Simulation summary

PBE+D3(BJ) gives ordered GaTe$_{0.5}$Se$_{0.5}$ (P3m1, no. 156) a formation enthalpy of -0.41 eV/atom.

Experiment gives NiTi2 (Fd-3m) a formation enthalpy of -75.8 kJ/mol (give or take 0.018, by solution calorimetry). DFT-PBE predicts that NiTi$_{2}$ (Fm$\bar{3}$m, no. 225) has a formation enthalpy of 0.05 eV/atom.

DFT-r2SCAN gives CaSrHfSnO6 (Pmmm) a formation enthalpy of -2.98 eV/atom.

DFT-PBE predicts that Sr$_{2}$HfTiO$_{6}$ (P4mm, no. 99) has a formation enthalpy of -3.25 eV/atom.